| formula | symmetry | system | theory | remark | result | lab value |
|---|---|---|---|---|---|---|
| CdZnO2 | P3m1 | -1% biaxial strain in the (0001) plane | PBE | - | a 3.396 Å; lattice parameter c 5.730 Å; density ρ 6.087 g/cm³; mean distance to the closest neighbouring atom 2.039 Å; shortest Zn–neighbor distance in the first coordination shell 1.963 Å; maximum first-shell bond length around zinc 2.053 Å | - |
| SrCa2F6 | P-3m1, no. 164 | - | PBEsol | - | a 3.921 Å; lattice parameter c 9.566 Å; density ρ 3.674 g/cm³; mean distance to the closest neighbouring atom 2.349 Å | - |
| PbAlGeH | P3m1, no. 156 | - | PBEsol | - | a 4.225 Å; lattice parameter c 4.740 Å; density ρ 6.975 g/cm³; mean distance to the closest neighbouring atom 2.116 Å; shortest H–neighbor distance in the first coordination shell 1.730 Å; maximum first-shell bond length around hydrogen 1.730 Å | - |
| Mg2Hg3Zn3S8 | P3m1, no. 156 | +1% (0001) biaxial strain | PBE | - | a 4.073 Å; lattice parameter c 26.35 Å; density ρ 4.838 g/cm³; mean distance to the closest neighbouring atom 2.447 Å; shortest Zn–neighbor distance in the first coordination shell 2.352 Å; maximum first-shell bond length around zinc 2.454 Å | - |
| BiSbTe3 | R3m, no. 160 | under an applied pressure of 8 GPa | PBEsol | - | a 3.996 Å; lattice parameter c 29.81 Å; density ρ 8.624 g/cm³; mean distance to the closest neighbouring atom 3.026 Å | - |
| LuInGa2O6 | R3, no. 146 | +1.6% (0001) biaxial strain | PBEsol | - | a 5.331 Å; lattice parameter c 14.01 Å; density ρ 7.587 g/cm³; mean distance to the closest neighbouring atom 2.008 Å; shortest Lu–neighbor distance in the first coordination shell 2.149 Å; maximum first-shell bond length around lutetium 2.274 Å | - |
| Fe2CoPt2Ni3 | Pmm2, no. 25 | - | PBEsol | - | a 3.589 Å; cell length b 3.692 Å; lattice parameter c 7.195 Å; density ρ 12.83 g/cm³; mean distance to the closest neighbouring atom 2.486 Å | - |
| V5B2Si T2 phase | - | - | r2SCAN | - | a 5.758 Å; lattice parameter c 10.71 Å; density ρ 5.696 g/cm³; mean distance to the closest neighbouring atom 2.177 Å | a = 5.81, c = 10.79 Å (diffraction) |
| BaV4O8 | C2/m, no. 12 | - | PBE+U | - | a 10.26 Å; cell length b 6.082 Å; lattice parameter c 7.262 Å; β (conventional cell) 118.6 ° | - |
| V3MoO6 | R3, no. 146 | - | r2SCAN | doubtful | a 4.974 Å; lattice parameter c 14.38 Å; density ρ 5.577 g/cm³; mean distance to the closest neighbouring atom 1.973 Å; shortest O–neighbor distance in the first coordination shell 1.950 Å; maximum first-shell bond length around oxygen 2.121 Å | - |
| Co3NiSiPb | P3m1, no. 156 | -1.5% axial strain in the [0001] direction | PBEsol | - | a 3.946 Å; lattice parameter c 5.647 Å; density ρ 10.27 g/cm³; mean distance to the closest neighbouring atom 2.344 Å; shortest Pb–neighbor distance in the first coordination shell 2.604 Å; maximum first-shell bond length around lead 3.162 Å | - |
| monoclinic InSe | - | - | PBE+D3(BJ) | - | a 11.89 Å; cell length b 4.140 Å; lattice parameter c 4.502 Å; density ρ 6.212 g/cm³; mean distance to the closest neighbouring atom 2.689 Å; β (conventional cell) 110.8 ° | InSe (phase not stated): density 5.55 g/cm³ |
| AgCuAl2 | R3m, no. 160 | +1% (11-20) biaxial strain | PBE | - | a 2.901 Å; lattice parameter c 26.20 Å; density ρ 5.934 g/cm³; mean distance to the closest neighbouring atom 2.673 Å; shortest Cu–neighbor distance in the first coordination shell 2.558 Å; maximum first-shell bond length around copper 2.901 Å | - |
| β-Mg2Si | - | - | r2SCAN | - | a 6.338 Å; density ρ 2.001 g/cm³; mean distance to the closest neighbouring atom 2.744 Å | a = 6.351 Å (CaF2 type, 300 K), density 1.9 g/cm³ |
| NbWGe2Si2 | Cm | - | PBEsol | - | a 8.788 Å; cell length b 3.282 Å; lattice parameter c 6.566 Å; density ρ 9.035 g/cm³; mean distance to the closest neighbouring atom 2.662 Å; β (conventional cell) 111.8 ° | - |
| PbMoO3 | Pm-3m, no. 221 | under an applied pressure of 20 GPa | r2SCAN | - | a 3.888 Å; density ρ 9.919 g/cm³; mean distance to the closest neighbouring atom 2.105 Å | PbMoO3 (Pm-3m) at ambient pressure: a = 3.999 Å (neutron powder diffraction at room temperature) |
| ordered Hf0.25Ti0.75O2 | Cmmm, no. 65 | -0.5% (001) biaxial strain | PBEsol | - | a 6.518 Å; cell length b 6.559 Å; lattice parameter c 6.046 Å; density ρ 5.783 g/cm³; mean distance to the closest neighbouring atom 1.959 Å; shortest Ti–neighbor distance in the first coordination shell 1.938 Å | - |
| Sr2CeSnO6 | P4/mmm, no. 123 | under an applied pressure of 9 GPa | PBEsol | - | a 5.851 Å; lattice parameter c 4.161 Å; density ρ 6.179 g/cm³; mean distance to the closest neighbouring atom 2.204 Å; shortest Sn–neighbor distance in the first coordination shell 1.989 Å; maximum first-shell bond length around tin 2.081 Å | - |
| WMo2 | Fmmm, no. 69 | -2% axial strain in the [001] direction | PBEsol | - | a 3.153 Å; cell length b 4.477 Å; lattice parameter c 13.07 Å; density ρ 13.53 g/cm³; mean distance to the closest neighbouring atom 2.685 Å; shortest W–neighbor distance in the first coordination shell 2.692 Å | - |
| LiLaCdP2 | Pmmm, no. 47 | - | PBEsol | - | a 3.988 Å; cell length b 4.107 Å; lattice parameter c 5.850 Å; density ρ 5.550 g/cm³; mean distance to the closest neighbouring atom 2.612 Å | - |
| LaSi2NbO8 | I-4m2, no. 119 | +2.25% (001) biaxial strain | PBE | - | a 7.102 Å; lattice parameter c 5.962 Å; density ρ 4.593 g/cm³; mean distance to the closest neighbouring atom 1.764 Å; shortest La–neighbor distance in the first coordination shell 2.410 Å; maximum first-shell bond length around lanthanum 2.453 Å | - |
| Ge2C | P3m1, no. 156 | under an applied pressure of 2 GPa | PBEsol | - | a 3.207 Å; lattice parameter c 19.69 Å; density ρ 5.954 g/cm³; shortest Ge–neighbor distance in the first coordination shell 1.967 Å; volumetric strain -2.042 % | - |
| Zn3SSeTe | P3m1, no. 156 | - | r2SCAN | - | a 4.045 Å; lattice parameter c 19.91 Å; density ρ 5.117 g/cm³; mean distance to the closest neighbouring atom 2.442 Å | - |
| Li2PdP2O7 | Imma, no. 74 | - | PBE | - | a 6.507 Å; cell length b 13.16 Å; lattice parameter c 7.309 Å; density ρ 3.122 g/cm³; mean distance to the closest neighbouring atom 1.656 Å; shortest Li–neighbor distance in the first coordination shell 1.969 Å | a = 12.586, b = 7.495, c = 5.812 Å (powder XRD, on the paper's own axes) |